First-principles data

Within r2SCAN+rVV10, Al₂Cu₂SeTe₃ in C2, no. 5 is found to have a shear modulus of 28 GPa and a Young's modulus of 73 GPa.
Cl₂Cs₂F₂Ge in Pnma, no. 62 was studied in r2SCAN, where its electronic permittivity by r2SCAN equals 2.58.
Within the Bethe-Salpeter equation for an X-ray absorption spectrum (on r2SCAN's bands), (NF3)(CF4) in R3m is found to have a cross-section at the first peak of the N K edge by the Bethe-Salpeter equation of 25.63 Mb.
Within r2SCAN, CaCuPt2O6 in Cmmm is found to have a volume of 11.6 Å³/atom.
Within r2SCAN, GaNOZn in Pmc2₁, no. 26 is found to have a density of 5.86 g/cm³, an energy above competing phases of 76 meV/atom and a cohesive energy of 4.06 eV/atom.
BeIn₂S₄ in Fd3̄m, no. 227 was studied in r2SCAN, where its bulk modulus equals 82 GPa.
Within GW (G₀W₀@r2SCAN), Al₂Co₄O₉ in P3̄c1, no. 165 (start: r²SCAN) is found to have a calculated band gap of 2.20 eV.
RaThAuHgPb2 in P3m1 was studied in r2SCAN, where its logarithmic mean energy of the phonons that couple in r2SCAN equals 6.9 meV and its product of λ and the phonons' mean square energy equals 23 meV².
In the lab, Li2O2 (P63/mmc) shows an optical gap of 3.0 eV (powder, 295 K, UV/Vis diffuse reflectance). Within r2SCAN, dilithium peroxide (Li₂O₂) in P6̄, no. 174 is found to have a calculated band gap of 2.35 eV.
Within HSE06, Be₂H₆Mg in P3̄1m, no. 162 is found to have a net magnetic moment of 0.00 μB/atom.
Experimentally, Si (Fd-3m) has a surface energy of 1.24 J/m². The (213̄0) surface plane of 2H-elemental silicon was studied in r2SCAN, where its surface energy equals 1.40 J/m2.
Within r2SCAN, V4C7S8 in P-3 (wavelength: 555, thickness: 200) is found to have a share of sunlight that a flat surface absorbs of 63 %, a transmittance of daylight through a film 200 nm thick of 0.00 %, a width of the hyperbolic range of photon energy of 0.00 eV and a contrast of the reflectance between polarisations at 555 nm of 20 points.
BMg₂Rh₂ in Cmce, no. 64 was studied in r2SCAN, where its volume equals 14.0 Å³/atom.
Within r2SCAN+rVV10, Al₂C₅SiZr₃ in P6₃mc, no. 186 is found to have a formation energy of -0.55 eV/atom.
LaMgPd₂ in Fm3̄m, no. 225 was studied in r2SCAN, where its formation energy equals -0.66 eV/atom.
ZrSnO4 in Cmmm (temperature: 300) was studied in r2SCAN, where its lattice thermal conductivity along c at 300 K by the Boltzmann equation in r2SCAN equals 39.28 W/(m K).
Mg2Sb2Te5 in P-3m1 was studied in r2SCAN+rVV10, where its net magnetic moment equals 0.00 μB/atom.
BiHf in P2₁3, no. 198 was studied in r2SCAN, where its formation energy equals -0.23 eV/atom.
Within PBEsol, DyGa₂LaZn₂ in P3m1, no. 156 is found to have a shear modulus of 55 GPa and a Young's modulus of 134 GPa.
AgLi₃Pb₂Te₄ in P3m1, no. 156 was studied in HSE06, where its calculated band gap equals 1.72 eV.
AsSb₃Zn₂ in P4₁, no. 76 (temperature: 900, bands: hse06, carriers: electrons, doping: 19) was studied in strained cells' levels (r2SCAN, without spin-orbit coupling), where its electrons' deformation potential equals 1.5 eV.
Within HSE06+D3, Na2VTe2 in R-3m (remark: the magnetic order is undecided) is found to have a largest atomic moment of 2.73 μB, a magnetisation of 0.28 T and a lead of parallel spins over the best other order of 0.0 meV per magnetic atom.
MoSi₆TaV in P2, no. 3 was studied in r2SCAN, where its calculated band gap equals 0.00 eV.
K2HgZn2GeTe6 in C2/c (temperature: 300) was studied in r2SCAN, where its lattice thermal conductivity in its best direction at 300 K by the Boltzmann equation in r2SCAN equals 0.33 W/(m K), its mean lattice thermal conductivity with one isotope of each element at 300 K by the Boltzmann equation in r2SCAN equals 0.28 W/(m K), its share of the heat-carrying phonons' scattering that is by four-phonon collisions at 300 K by the Boltzmann equation in r2SCAN equals 18.2 %, its free path beyond which half of the heat is carried at 300 K by the Boltzmann equation in r2SCAN equals 13.8 nm, its lattice thermal conductivity along a at 300 K by the Boltzmann equation in r2SCAN equals 0.33 W/(m K) and its lattice thermal conductivity along b at 300 K by the Boltzmann equation in r2SCAN equals 0.32 W/(m K).
Cu₄Ge₄LiMg₄ in P4̄3m, no. 215 was studied in PBEsol, where its shear modulus equals 41 GPa and its Young's modulus equals 106 GPa.
Hf₄Se₅Te₃ in Pm, no. 6 was studied in r2SCAN, where its volume equals 29.2 Å³/atom.
Within ensemble Monte Carlo (on r2SCAN's valleys corrected by HSE06), AgInS₄Zn₂ in I4̄2m, no. 121 is found to have a mean velocity of electrons over their first 50 nm at 100 kV/cm of 2.44 10⁷ cm/s and a drift velocity of electrons at 100 kV/cm of 1.41 10⁷ cm/s.
Within r2SCAN+rVV10, As₂CaGe in I4̄2d, no. 122 is found to have a volume of 25.1 Å³/atom.
The (110) surface plane of Co₅FeGa₄ in P4/mmm, no. 123 was studied in r2SCAN, where its work function equals 4.83 eV.
Within a thermal average over PBEsol's bands (fitted to HSE06's), N₂O₂S₄ in P1̄, no. 2 is found to have a holes' conductivity mass on HSE06's bands of 5.164 mₑ.
Within isotropic Eliashberg theory in r2SCAN, ScNb2MoC3H in R3m (spin-orbit: if heavy) is found to have a superconducting temperature by isotropic Eliashberg theory of 6.3 K.
The (310) surface plane of lead hafnium oxide (PbHfO₃) in I4/m, no. 87 was studied in r2SCAN, where its surface energy equals 0.41 J/m2.